| Crystal | Space group | Case | Functional | Remark | Result | observed |
|---|---|---|---|---|---|---|
| trigonal Co-Au-Cu-Sn compound CoAuCu$_2$Sn$_4$ | P3m1, trigonal | at 3 GPa | DFT (PBE) | - | electronic density of states near the Fermi level (within about 0.2 eV) 0.415 states/eV per atom | - |
| monoclinic niobium selenide Nb$_2$Se$_3$ | P2$_1$/m, monoclinic | -1% (001) biaxial strain | DFT (PBE) | - | electronic density of states near the Fermi level (within about 0.2 eV) 0.480 states/eV per atom; ΔE vs. the undeformed cell 1.795 meV/atom; mean biaxial stress (tension positive) -1.279 GPa | - |
| tetragonal barium strontium zirconium oxide BaSrZr$_2$O$_6$ | P4/mmm, tetragonal | +1.6% axial strain in the [100] direction | DFT (PBE) | doubtful: the result may have an error that comes from the set-up or the analysis | electron effective mass 0.50 mₑ | - |
| tetragonal strontium titanium ruthenium oxide Sr$_2$TiRuO$_6$ | I4/m, tetragonal | -3% (110) biaxial strain | DFT (PBE) | - | c lattice constant 7.652 Å; mass density 5.930 g/cc; ⟨d$_{NN}$⟩ 2.080 Å; shortest O–neighbor distance in the first coordination shell 1.895 Å; longest O–X distance (X = first-shell neighbor) 2.013 Å; strain perpendicular to the (110) plane 2.188 % | - |
| baddeleyite-type titanium dioxide | - | +3% biaxial (100) strain at constant perpendicular cell length | PET-MAD-S 1.6 (machine-learned potential) | - | ΔE vs. the undeformed cell 7.563 meV/atom; mean biaxial stress (tension positive) 2.967 GPa | - |
| rhombohedral Co-Ag-Cu compound CoAg$_2$Cu | R3m, rhombohedral | -3% strain along [0001], no Poisson relaxation | DFT-LDA | - | magnetization M 0.37 μ_B/atom | - |
| 4H-SiC | P63mc | -1.6% biaxial strain in the (0001) plane | DFT (PBE) | without LO-TO splitting | highest optical phonon frequency at Γ 911 cm⁻¹ | unstrained SiC (3-layer polytype, F-43m): highest zone-centre phonon 795 cm⁻¹ (Raman) |
| monoclinic niobium titanium oxide NbTi$_3$O$_8$ | C2/m, monoclinic | - | DFT (PBE) | - | maximum site-projected spin moment 0.098 μB | - |
| InScO3 | P3m1 | +1.2% biaxial strain in the (11-20) plane | r2SCAN meta-GGA | - | computed VBM–CBM gap 2.66 eV | - |
| trigonal hafnium niobium nitride HfNbN$_2$ | P$\bar{3}$m1, trigonal | - | LAK | doubtful: it includes the strain energy of another functional's geometry | ΔH$_f$ -1.49 eV per atom | - |
| RbLiAu2 | P4/mmm | at 8 GPa | BLYP | - | electronic density of states near the Fermi level (within about 0.2 eV) 0.195 states/eV per atom | - |
| rhombohedral PtCoOSe | R3m, rhombohedral | - | DFT (PBE) | - | volume 14.3 Å³ per atom | - |
| tetragonal lanthanum iron aluminum oxide La$_2$FeAlO$_6$ | P4/mmm, tetragonal | at 3 GPa | TPSS | - | electronic density of states near the Fermi level (within about 0.2 eV) 0.253 states/eV per atom; DOS spin polarization near E$_F$ -57.57 % | - |
| hexagonal vanadium rhenium selenide VReSe$_4$ | P$\bar{6}$m2, hexagonal | at 4.5 GPa | rev-vdW-DF2 | - | ΔV/V -8.453 % | - |
| WMo3O12 | - | sheet, -1% biaxial strain in its plane | HSE06@PBE | doubtful | ionization potential (IP) 9.66 eV | - |
| Fe2Pd5Cu3B2 | F-43m | - | DFT (PBE) | - | ΔH$_f$ -0.10 eV per atom | - |
| tetragonal barium strontium niobium oxide BaSrNb$_2$O$_6$ | P4/mmm, tetragonal | +3% (100) biaxial strain | DFT (PBE) | - | electronic density of states near the Fermi level (within about 0.2 eV) 0.281 states/eV per atom; mean biaxial stress (tension positive) 9.669 GPa | - |
| hexagonal diamond silicon | P6$_3$/mmc, hexagonal | -1.5% (0001) biaxial strain | HSE06@PBE | - | computed VBM–CBM gap 0.97 eV | unstrained Si (4-layer polytype, P63/mmc): band gap 1.2 eV (optical transmission) |
| trigonal aluminum antimonate | P3$_1$21, trigonal | -1.5% (0001) biaxial strain | PET-OMAD-S (machine-learned potential) | - | ΔE vs. the undeformed cell 0.838 meV/atom; mean biaxial stress (tension positive) -0.587 GPa | - |
| monoclinic SnGeSi$_2$O$_8$ | Pm, monoclinic | at 7.5 GPa | DFT (PBE) | - | longest Ge–X distance (X = first-shell neighbor) 1.910 Å; ΔV/V -3.102 % | - |
| L12 Pt$_3$Ag | Pm$\bar{3}$m, cubic | +0.5% (110) biaxial strain | EAM (force field) | without LO-TO splitting | highest optical phonon frequency at Γ 189 cm⁻¹ | - |
| SnGeSeTe | Pm | +1.6% uniaxial strain along [010], other dimensions held | HSE06@PBE | - | computed VBM–CBM gap 0.80 eV | - |
| orthorhombic yttrium chromite | - | - | revTPSS | not the ground state | m$_h$* (harmonic average over directions) 2.383 mₑ; maximum site-projected spin moment 2.764 μB | ordered moment 3 μB (orthorhombic perovskite, for Cr, neutron diffraction) |
| KLuS2 | R-3m | - | PET-MAD-S 1.6+D3(BJ) (machine-learned potential) | - | c$_{44}$ 34.07 GPa | - |
| CaH$_4$ZnO$_4$ | - | 2D form | DFT (PBE) | - | electron affinity (EA) 1.52 eV | - |
| orthorhombic indium(I) chloride | Cmcm, orthorhombic | +2.4% strain along [010], no Poisson relaxation | HSE06@PBE | - | computed VBM–CBM gap 1.36 eV | - |
| orthorhombic potassium gold arsenide K$_2$AuAs | Cmcm, orthorhombic | +2% (001) biaxial strain | GW (G0W0 from PBEsol) | - | computed VBM–CBM gap 1.51 eV | - |
| orthorhombic Ca-Zn-Cu compound CaZn$_2$Cu$_3$ | Cmmm, orthorhombic | - | DFT (PBE) | doubtful: the k-mesh, or the interpolation on it, may be too coarse | electronic density of states near the Fermi level (within about 0.2 eV) 0.456 states/eV per atom | - |
| FeSi-type ruthenium monosilicide | P2$_1$3, cubic | +1.5% (001) biaxial strain | DFT (PBE) | - | ΔE vs. the undeformed cell 4.968 meV/atom; mean biaxial stress (tension positive) 4.008 GPa | - |
| FePTe$_3$ | - | 2D form | rSCAN | - | electron affinity (EA) 4.75 eV | - |
| cubic tantalum niobium carbide Ta$_3$NbC$_4$ | Pm$\bar{3}$m, cubic | - | rev-vdW-DF2 | - | total DOS at the Fermi energy 0.349 states/eV per atom | - |
| tetragonal cadmium tin oxide CdSnO$_2$ | P4/nmm, tetragonal | - | rev-vdW-DF2 | - | volume 20.1 Å³ per atom | - |